Simulation summary

Formula	Symmetry	System	Method	Remark	Result	measured
HfO(SeO3)	Pnma	-	r2SCAN+D4	-	theoretical density 6.08 g/cm³	-
WFeSn	F-43m	-	r²SCAN	-	mean atomic volume 17 Å^3/atom	-
LaNb3O8	Pmma	-	r²SCAN	-	theoretical density 5.71 g/cm³; E_compound − E_competing phases 92 meV atom⁻¹; E_coh per atom 6.85 eV per atom; total density of states (TDOS) at E_F 0.21 per eV per atom	-
spinel cadmium gallium oxide	-	temperature: 300, bands: hse06, carriers: electrons, doping: 19	derived from HSE06 and from r2SCAN's bands fitted to HSE06's (with spin-orbit coupling)	-	computed band gap with SOC 3.40 eV	band gap = 3.5 eV (powder, diffuse reflectance)
HfKN3ORbTa	No. 61	-	r²SCAN	-	a-axis lattice thermal conductivity at 300 K (r2SCAN, phonon BTE) 0.89 W/mK; lattice thermal conductivity along the b axis at 300 K (BTE, r2SCAN) 0.77 W/mK; lattice thermal conductivity κ_L in the c direction at 300 K from the phonon BTE with the r2SCAN functional 0.90 W/mK; thermal-conductivity-weighted median phonon mean free path at 300 K from r2SCAN BTE calculations 2.4 nm; Tr(κ_L)/3 of the isotopically pure material at 300 K (BTE, r2SCAN functional) 0.87 W/mK; 4ph scattering rate Γ_4ph normalised by the total rate for heat-carrying modes at 300 K (BTE with r2SCAN force constants) 27.6 %	-
Ba5Cu4Pd4	No. 71	-	r2SCAN+rVV10	-	mean atomic volume 26 Å^3/atom	-
Pb2Ra	No. 164	-	HSE06 with spin-orbit coupling	-	HSE06 band gap including spin–orbit coupling 0.00 eV; E_inv (HSE06, negative for inverted bands) -2.96 eV; HSE06 topologically non-trivial gap 0.00 eV	-
ZnSe (zinc monoselenide)	No. 225	-	r²SCAN	-	shear modulus 41 GPa; E-modulus 105 GPa	ZnSe (F-43m): shear modulus = 28.5 GPa (polycrystal), Young's modulus = 70.97 GPa
Al3BiIn2Sb4	No. 160	wavelength: 980, thickness: 1000, diameter: 20, bias: 1, gap: HSE06, bands: hse06	HSE06, with r2SCAN's spin-orbit correction	-	computed energy gap of the photodiode's absorbing layer 0.78 eV	-
MoRe2Ti	No. 225	wavelength: 633, thickness: 10	PBEsol, for the best-conducting or the mean polarisation	above a zero of ε1 at 0.61 eV that is too damped to count	energy ħω_pl of the lowest plasma resonance (highest-conductivity or mean polarisation) 12.65 eV	-
SmN (samarium(III) nitride)	No. 186	-	r²SCAN	-	shear modulus 39 GPa; E-modulus 106 GPa	-
Al2CoPd	No. 225	-	a learned potential, at 300 K with vibrations, on a structure that the potential relaxed and DFT didn't	-	mean atomic volume at T = 300 K from a machine-learned force field with lattice vibrations 13.03 Å^3/atom	-
O4PtV	No. 65	pair: Pt V	a learned potential	-	energy cost of the most favorable two-atom site exchange from a machine learning interatomic potential, in cells relaxed by that potential and not by DFT 0.16 eV; lowest alternative site-ordering energy with the crystal as zero, by MLIP on cells optimised with the MLIP and not DFT (smallest cells, or any cell when clearly below zero) -9 meV atom⁻¹	-
CdSb2Zn	No. 29	-	HSE06	-	computed energy gap 0.4 eV	-
BaGeSi	No. 11	-	DD-RSH-CAM with spin-orbit coupling	-	computed bandgap difference (lowest direct − fundamental, DD-RSH-CAM) 0.12 eV	-
BiO6SnTiTl	No. 160	-	r²SCAN	-	ε_∞ (r2SCAN) 5.42	-